In the lab, unstrained Fe0.5Ni0.5 (alloy, Fm-3m) shows a saturation moment per atom of 1.69 μB (experimental value quoted from Swartzendruber et al.).
Task: estimate the DFT-PBEsol result for L10 NiFe ((001) biaxial strain, ε = -1.5%).
Answer: magnetic moment per atom 1.56 Bohr magnetons per atom

Task: estimate the PET-MAD-S 1.6 (machine-learned potential) result for ZrTaTi2Si4 [Fmmm, No. 69].
Answer: V/N 15.7 Å3/atom

Q: What does SevenNet-0 (machine-learned potential) give for AgLuO2 [I41/amd, No. 141]?
A: The heat of formation is -2.24 eV per atom.

Task: estimate the rev-vdW-DF2 result for NiMo [P-6m2, No. 187].
Answer: heat of formation 0.13 eV per atom